How well do first-principles methods describe CsDyZnSe3 (Cmcm)?

Volume. Calculations give 30.46 Å³/atom with r2SCAN and 29.48 Å³/atom with r2SCAN+rVV10. Experiment gives 29.59 Å³/atom (153 K, diffraction).

Density. Calculations give 5.61 g/cm³ with r2SCAN+rVV10 and 5.43 g/cm³ with r2SCAN. Measurements give 5.59 g/cm³ (orthorhombic, 153 K, X-ray density).